DFT results

According to HSE06 hybrid DFT, Mg3Sr2BaO6 (C2) has a bulk modulus K of 90 GPa.
At the PET-OMat-S (machine-learned potential) level, the (110) facet of InRuSc (I4mm) (9.5 Å film) shows an E_surf of 1.2 J/m2.
At the r2SCAN meta-GGA level, the (010) surface of ZrPdSn (Pnma) (4.5 Å film) (remark: doubtful: it includes the strain energy of another functional's geometry) shows an E_surf of 1.2 J/m2.
At the HSE06 hybrid DFT level, a neutral lanthanum self-interstitial in Al2Zn2La (I4/mmm) (25-atom cell) shows a D(E) averaged from about 0.4 eV below to about 0.4 eV above EF of 0.295 states/eV per atom.
According to DFT (PBEsol), a neutral scandium-site vacancy in In3Sc2Sr (P4/mmm) (24-atom cell) has a D(E) averaged from about 0.4 eV below to about 0.4 eV above EF of 0.703 states/eV per atom.
According to r2SCAN meta-GGA, a neutral Mo vacancy (site 5 of 5) in TaWMo5 (I4mm) (35-atom cell) has a D(E) averaged from about 0.4 eV below to about 0.4 eV above EF of 0.548 states/eV per atom.
At the N12 level, Sn2Ge5C (Pm) shows a formation energy per atom of 0.4 eV atom⁻¹.
At the PET-OMat-S (machine-learned potential) level, an antimony atom occupying a tin lattice site (site 1 of 3) in Sn3HfO8 (Cm) (1 in 9) shows a substitution energy of 1.1 eV.
According to PET-OMat-S (machine-learned potential), AgCuRu6Ti8 (Fmm2) has an atomic volume of 15 Å³ per atom.
At the AM05 level, a gallium atom occupying an indium lattice site (6-fold site) in BiIn5Ag2Ni2 (P3m1) (1 in 15) shows a D(E) averaged from about 0.4 eV below to about 0.4 eV above EF of 0.435 states/eV per atom.
At the DFT-LDA level, CuNi4Zr (F-43m) shows a D(E) averaged from about 0.4 eV below to about 0.4 eV above EF of 0.732 states/eV per atom.
According to HSE06 hybrid DFT, K2W2O7 (P21/c) has a unit-cell parameter a of 3.887 Å, a b-axis lattice constant of 13.95 Å, a c lattice constant of 6.022 Å, a density of 5.676 g/cm³, a mean NN distance of 1.972 Å and a conventional unit-cell parameter β of 90.30 °. When it is measured, a = 3.883, b = 13.653, c = 5.96 Å (single crystal, on the paper's own axes).